Formula, Symmetry, System, Functional, Remark, Result, expt.
β-InSe, -, "Zr_In defect, on 1 of 16 sublattice sites", HSE06+D3(BJ), "doubtful: the k-mesh, or the interpolation on it, may be too coarse", theoretical largest eigenvalue gap in the neighborhood of the Fermi level 0.980 eV; M_tot per cell 0.500 μ_B; highest spin magnetic moment among all atomic sites 0.206 μ_B, "undoped InSe (P63/mmc): band gap = 1.34 eV (single crystal, 17 K, optical absorption edge)"
1T-SnSe2, -, "Hf_Sn defect, 5.56% Hf substitution", HISS, -, theoretical largest eigenvalue gap in the neighborhood of the Fermi level 1.722 eV; theoretical HOMO-LUMO energy gap ΔE_HL 1.722 eV, "undoped SnSe2 (1T layered hexagonal (trigonal), P-3m1): band gap = 1.21 eV (77.6 K, scanning tunneling spectroscopy)"
ZnO, No. 160, "N_O defect (site 3 of 4), 25% N substitution", DD-r²SCANH, doubtful, theoretical largest eigenvalue gap in the neighborhood of the Fermi level 0.883 eV; M_tot per cell 0.360 μ_B; highest spin magnetic moment among all atomic sites 0.230 μ_B, "undoped ZnO (wurtzite, P63mc): band gap = 3.2 eV"
Cd4Zn4Se7Te, No. 156, "Ag_Cd defect (site 3 of 4), on 1 of 12 sublattice sites", hybrid DFT (HSE06), -, theoretical largest eigenvalue gap in the neighborhood of the Fermi level 0.607 eV; theoretical HOMO-LUMO energy gap ΔE_HL 0.000 eV, -
La3LuO6, No. 6, "neutral V_La defect (site 1 of 3), calculated in a cell of 30 atoms", DFT (PBEsol), -, theoretical largest eigenvalue gap in the neighborhood of the Fermi level 3.172 eV; theoretical HOMO-LUMO energy gap ΔE_HL 0.269 eV, -
kesterite Cu2ZnGeS4, -, "In_Cu defect (site 1 of 2), on 1 of 8 sublattice sites", DFT (r2SCAN), -, theoretical largest eigenvalue gap in the neighborhood of the Fermi level 0.422 eV; theoretical HOMO-LUMO energy gap ΔE_HL 0.000 eV, "undoped Cu2ZnGeS4 (I-4): band gap = 2.11 eV (10 K, optical transmission)"
stannite Cu2CdSiTe4, -, -, hybrid DFT (HSE06), -, theoretical largest eigenvalue gap in the neighborhood of the Fermi level 1.271 eV; theoretical HOMO-LUMO energy gap ΔE_HL 1.271 eV, -
Ga3Al4As7, No. 146, "neutral V_As defect (site 3 of 3), calculated in a cell of 28 atoms", AM05, -, theoretical largest eigenvalue gap in the neighborhood of the Fermi level 1.133 eV; theoretical HOMO-LUMO energy gap ΔE_HL 0.000 eV, -